[GW (G₀W₀@PBE)] ZrSiO₄ (No. 65), same cell size and shape as GeSiO₄: calculated band gap Eg = 3.34 eV; vs lab value: unstrained ZrSiO4 (amorphous): band gap 6.0 eV
[LDA] PtCu₃ (No. 123): E_f = -0.08 eV atom⁻¹; vs lab value: PtCu3 (Pm-3m): formation enthalpy -43.2 kJ/mol
[HSEsol] calcite-type CoCO₃: calculated band gap Eg = 4.39 eV
[SevenNet-l3i5 (machine-learned potential)] MgZnSn₂O₆ (No. 146): elastic stiffness coefficient c44 = 41.72 GPa, ν_VRH = 0.324, longitudinal wave speed cL in a polycrystal = 6.037 km/s, polycrystalline transverse sound velocity = 3.083 km/s, Debye temperature from elastic constants = 451.3 K
[r2SCAN] MnFe2Co2 (Fmmm): net spin moment = 2.39 μB/atom
[PBE] EuCo₂Al₉ (No. 191): largest local spin magnetic moment μ_spin = 6.594 μ_B
[PBE] In₆Te₃SeS₂, sheet (remark: doubtful): conduction band minimum below the vacuum level = 4.31 eV
[PET-OMAD-S (machine-learned potential)] TaNbN (No. 8), +4.5% (001) biaxial strain: strain energy = 54.54 meV/atom, mean in-plane normal stress in the tension-positive convention = 14.54 GPa
[PBE] InGaS2, sheet, +0.5% uniaxial strain along a shortest lattice vector (remark: doubtful): minimum first-shell distance around Ga = 2.335 Å
[PET-MAD-S 1.6 (machine-learned potential)] CsSnBr2I (Amm2), +1% uniaxial strain along [001]: cell volume per atom = 42.4 Å3/atom
[HSE06@PBE] Li₂NbTaO₆ (No. 148): calculated smallest direct gap = 4.847 eV
[PBE+D3(BJ)] rhombohedral WS₂, -0.75% (0001) biaxial strain: strain perpendicular to the (0001) plane = 0.382 %
[vdW-DF-cx+U] YGdV₂O₆ (No. 123), same cell size and shape as LaGdV₂O₆: density of states N(E) averaged over approximately EF ± 0.2 eV = 0.670 states/eV per atom, largest local spin magnetic moment μ_spin = 6.918 μ_B
[PBEsol] BaSe3 (P-421m), -3% uniaxial strain along [100] (remark: doubtful): static relative permittivity = 16.2
[PET-MAD-S 1.6 (machine-learned potential)] Pb₂SnSe₃ (No. 71) (remark: without LO-TO splitting): highest optical phonon frequency at Γ = 126 cm⁻¹
[PW91] bcc Mo: incompressibility = 260 GPa; vs lab value: bulk modulus 261.2 GPa
[LDA] KAgO (P63/mmc) (remark: doubtful: it includes the strain energy of another functional's geometry): E_f = -0.72 eV atom⁻¹
[TPSS] ZrSi₃C₂Ge₂ (No. 35), at 5 gigapascals: density of states N(E) averaged over approximately EF ± 0.2 eV = 0.215 states/eV per atom
[PBE] Tl₄GaAlSb₆ (No. 6), same cell size and shape as In₄GaAlSb₆ (remark: doubtful): density of states N(E) averaged over approximately EF ± 0.4 eV = 0.112 states/eV per atom
[PBEsol] GaInY₂N₄ (No. 10) (remark: without LO-TO splitting): highest optical phonon frequency at Γ = 601 cm⁻¹
[PBEsol+D3(BJ)] 1T-SnSe2 (P-3m1), +2% biaxial strain in the (0001) plane, other dimensions held (remark: doubtful: the gap is so narrow that the bands may be crossed or inverted): calculated band gap Eg = 0.04 eV; vs lab value: unstrained SnSe2 (CdI2 type (C6), P-3m1): band gap 1.0 eV (indirect)
[PBEsol] fcc Au, uniaxial strain ∥ [001]: +1.6%: mass per unit volume = 19.21 g/cm³, average nearest-neighbor distance ⟨dNN⟩ = 2.865 Å, minimum first-shell distance around Au = 2.865 Å, maximum first-shell bond length around gold = 2.899 Å, strain averaged over the two transverse directions = -0.731 %; vs lab value: unstrained Au (fc cubic, Fm-3m): density 19.3 g/cm³ (293 K)
[PET-OMat-S (machine-learned potential)] CSi₇ (No. 160): cell volume per atom = 17.8 Å3/atom
[PBE+D3(BJ)] CdCl2 (R-3m), +1% biaxial strain in the (0001) plane: strain energy = 1.006 meV/atom, mean in-plane normal stress in the tension-positive convention = 0.634 GPa